First-principles data

When Co8Sn (I4/mmm) is calculated with AM05, the theoretical band gap is 0.00 eV. We ran DFT (PBEsol) on Cd4S2SeTe (R3m, #160) and found that its theoretical band gap is 0.00 eV. We ran evGW@r2SCAN on Ag2InGaTe4 (I-4, #82) and found that its theoretical band gap is 1.14 eV. As measured, AgGa0.5In0.5Te2 (alloy, I-42d) has a band gap of 1.14 eV (film, optical absorption). When Lu3AlC2F4 (Cm, #8) is calculated with LC-ωPBE, the theoretical band gap is 7.00 eV. We ran hybrid DFT (HSE06) on Hf3Zn2In (P4/mmm, #123) and found that its theoretical band gap is 0.00 eV. We ran DFT (r2SCAN) on Zn3PdAg (C2/c, #15) (external pressure of 5 GPa) and found that its theoretical band gap is 0.00 eV. We ran DFT (r2SCAN) on PdAu2In (P4/mmm, #123) and found that its theoretical band gap is 0.00 eV. When Sr4SnTe5 (I4/mmm, #139) is calculated with evGW0@PBEsol, the theoretical band gap is 1.28 eV. We ran hybrid DFT (HSE06) on HfTi3P4 (Pm-3m) and found that its theoretical band gap is 0.00 eV. We ran hybrid DFT (HSE06) on CaFeCoSiP (Imm2, #44) and found that its theoretical band gap is 0.00 eV. When In5As3S2O (Pmm2, #25) is calculated with DFT (PBEsol), the theoretical band gap is 0.21 eV. When Ca2CdSeO6 (R3, #146) (in the unit cell of Ca2CdTeO6) is calculated with r2SCAN+D3(BJ)-ATM, the theoretical band gap is 1.68 eV. We ran DFT (r2SCAN) on La2Cu (P-3m1, #164) and found that its theoretical band gap is 0.00 eV. We ran hybrid DFT (HSE06) on LaCuO2 (Pmma, #51) and found that its theoretical band gap is 1.59 eV. We ran DFT (LDA) on PbCdSnS3 (P3m1, #156) (-1.5% (0001) biaxial strain) and found that its theoretical band gap is 0.00 eV. We ran DFT (PBEsol) on NiAlSb (F-43m) and found that its theoretical band gap is 0.00 eV. We ran DFT (r2SCAN) on V3NbC2N2 (Pmm2, #25) and found that its theoretical band gap is 0.00 eV. When Rb6OTe2 (Fm-3m, #225) is calculated with hybrid DFT (HSE06), the theoretical band gap is 2.13 eV. When Ga2PAs (C2/m, #12) is calculated with mBJ, the theoretical band gap is 1.12 eV. Experiment gives Ga2PAs (alloy, F-43m) a band gap of 2.0 eV (300 K). When Sb3Al2N5 (I-4m2, #119) is calculated with DFT (PBEsol), the theoretical band gap is 0.00 eV. When Tl2HgSiSe4 (I-42m, #121) (+1.5% (100) biaxial strain) is calculated with hybrid DFT (HSE06), the theoretical band gap is 1.53 eV. When Sn2TaSe4Te2 (C2/m, #12) ((001) biaxial strain, ε_∥ = +1%, ε_⊥ = 0) is calculated with MS-B86bl, the theoretical band gap is 0.00 eV. When Sr4TeSe3 (Pmmm, #47) is calculated with r2SCAN+D3(BJ), the theoretical band gap is 2.36 eV. We ran DFT (PBEsol) on MgZrIrAl (F-43m, #216) and found that its theoretical band gap is 0.99 eV. When Cu2HgZrSe2Te2 (Fmm2, #42) is calculated with hybrid DFT (HSE06), the theoretical band gap is 0.92 eV. When Sn4SSe2Te (C2/m, #12) is calculated with hybrid DFT (HSE06), the theoretical band gap is 0.00 eV. We ran HISS on CsYIn2BrCl5 (P1, #1) and found that its theoretical band gap is 4.58 eV. When Zr2CoAl8 (P4/mmm) is calculated with DFT (LDA), the theoretical band gap is 0.00 eV. When MoSi2-type Ti2Pd (I4/mmm, #139) (-2.25% axial strain along [100] at fixed cross-section) is calculated with MS1, the theoretical band gap is 0.00 eV. We ran hybrid DFT (HSE06) on Mg3HgS2Se2 (Pmm2, #25) and found that its theoretical band gap is 2.27 eV. When Ca3SiO (Imma, #74) (-3.6% axial strain along [010] at fixed cross-section) is calculated with hybrid DFT (HSE06), the theoretical band gap is 0.30 eV. As measured, unstrained Ca3SiO (Imma) has a band gap of 0.87 eV (powder, diffuse reflectance). When Ba2PdPtTe2 (Pc, #7) is calculated with DFT (r2SCAN), the theoretical band gap is 0.18 eV.